We ran r2SCAN meta-GGA on CsCl-type ruthenium aluminide and found that its K_0 is 222 GPa. Experiment gives RuAl (Pm-3m) a bulk modulus of 208 GPa (polycrystal, experimental column of Table 8).
When TaPd4PtAu4 in Cmmm, orthorhombic is calculated with r2SCAN meta-GGA, the magnetic moment per atom is 0.00 μ_B/atom.
We ran r2SCAN meta-GGA on TaFe2Co3Sb3 in Imm2, orthorhombic and found that its magnetic moment per atom is 1.00 μ_B/atom.
When Y2Th2UO10 in R-3m, rhombohedral is calculated with HSE06 hybrid DFT, the calculated smallest direct gap is 3.12 eV.
When Be2SiC2 in P42/nmc is calculated with r2SCAN meta-GGA, the magnetic moment per atom is 0.00 μ_B/atom.
We ran r2SCAN+rVV10 on SrCa2GeI2 in C2/m, monoclinic and found that its volumetric mass density is 3.90 g/cm3, its energy relative to competing phases is 74 meV/atom and its cohesive energy (E_coh) is 3.49 eV per atom.
We ran r2SCAN meta-GGA on ZrFe4P2 in P42/mnm, tetragonal and found that its minimum site-exchange energy of two unlike atoms is 4.01 eV.
We ran r2SCAN meta-GGA on Fe4AlB4 in Immm, orthorhombic (element: Al) and found that its surface energy for the energetically favored orientation and termination is 2.18 J/m², its electron work function for the energetically most favorable surface orientation and termination is 4.90 eV and its exposed Al fraction on the most stable surface (top view) is 14 %.